DFT-PBEsol gives ordered TaGe0.5Si1.5 in Cm, #8 (at the lattice parameters of W2GeSi3) a resistivity at 300 K of 8.5 μΩ cm. Experimentally, unstrained TaGe0.5Si1.5 (alloy, P6222) has a resistivity of 73 μΩ cm (298 K).

DFT-HSE06 gives TiCu2Al in Fm-3m (+0.8% biaxial strain in the (001) plane) a volume of 13.6 Å³ per atom. Experiment gives unstrained TiCu2Al (Fm-3m) a volume of 13.66 Å³/atom (diffraction).

DFT-PBEsol predicts that YScGa2N4 in C2/m has a lowest optical phonon at the zone centre (negative if imaginary) of 113.0 cm⁻¹, a mean electronic relative permittivity of 8.976 and a long-wavelength refractive index (mean over directions) of 2.996.

DFT-HSE06 predicts that CdGaSbTe in R3m, #160 has a computed band gap of 0.61 eV.

PET-OMAD-S (machine-learned potential) predicts that zinc blende InP in F-43m, #216 has a volume of 25.4 Å³ per atom. Measurements on it find a volume of 25.41 Å³/atom (diffraction).

DFT-HSE06 predicts that YPt3P in P4mm, #99 (biaxially strained by -3% in the (001) plane, cell otherwise fixed) has a computed band gap of 0.00 eV.

LDA+SOC gives ZrSnSe3Te in P3m1, #156 (remark: doubtful: it includes the strain energy of another functional's geometry) an energy of formation of -0.73 eV per atom.

DFT-r2SCAN predicts that CuCd in Pnma, #62 has a volume of 15.8 Å³ per atom.

DFT-PBEsol predicts that Rb2AuInBr4 in P2/m, #10 has a hole mass (harmonic mean over directions) of 1.065 m_e, a shear modulus (Hill average) of 3.98 GPa, a Young's modulus (Hill average) of 10.51 GPa, a Poisson's ratio (Hill average) of 0.319 and a longitudinal speed of sound in a polycrystal of 1.827 km/s.

DFT-r2SCAN predicts that PtAu5 in Cmmm (-2.4% biaxial strain in the (100) plane) (remark: without LO-TO splitting) has a top optical phonon of 162 cm⁻¹.

PET-OMat-S (machine-learned potential) gives Ta2PtTi3 in R-3m, #166 (remark: without LO-TO splitting) a top optical phonon of 404 cm⁻¹.

DFT-r2SCAN predicts that Sr2AlO4 in I4/mmm (remark: doubtful: the average over energy may be far from the value at the Fermi level itself, and can even change the other way) has a density of states within about 0.2 eV of the Fermi level of 1.030 states/eV per atom.